{"compound": "hcp ruthenium metal", "measured": "Ru (P63/mmc): product of resistivity and mean free path = 5.06 10⁻¹⁶ Ω m² (film, by Fuchs' model, Fuchs-Sondheimer fit of resistivity against thickness)", "method": "DFT (PBE)", "mean Fermi velocity [10⁵ m/s]": 6.936, "Drude plasma energy (mean over directions) [eV]": 8.913, "Drude plasma energy (in the basal plane) [eV]": 8.577, "Drude plasma energy (along c) [eV]": 9.549, "resistivity times mean free path, ρλ (mean over directions) [10⁻¹⁶ Ω m²]": 4.566, "resistivity times mean free path, ρλ (in the basal plane) [10⁻¹⁶ Ω m²]": 5.086}
{"compound": "PtP2", "space_group": "C2/c", "method": "HSE06 hybrid DFT", "calculated band gap [eV]": 0.66}
{"compound": "InAlP2", "space_group": "Pmn21", "method": "SCAN", "mean electron effective mass [m_e]": 0.33}
{"compound": "Bi2SbS3", "space_group": "P-3m1", "system": "at a pressure of 0.5 GPa", "method": "DFT-LDA", "lattice constant a [Å]": 4.379, "lattice constant c [Å]": 8.248, "density [g/cm³]": 7.709, "mean distance to the nearest neighbour [Å]": 2.869, "shortest distance from Sb to its first shell of neighbours [Å]": 2.852, "longest distance from Sb to its first shell of neighbours [Å]": 2.852}
{"compound": "PbMn4SeTe4", "space_group": "R3m", "method": "DFT (PBEsol)", "formation energy [eV/atom]": 0.04}
{"compound": "Ga2Al5As7", "space_group": "C2", "system": "+3% biaxial strain parallel to (100)", "method": "DFT (PBEsol)", "longest distance from Ga to its first shell of neighbours [Å]": 2.504, "strain normal to the (100) plane [%]": -2.680}
{"compound": "ZrHfO4", "space_group": "P-4m2", "method": "WC", "calculated band gap [eV]": 4.20}
{"compound": "NaZnHCl2", "space_group": "Pmmm", "system": "at 10 GPa", "method": "DFT-LDA", "hole mass (harmonic mean over directions) [m_e]": 1.020}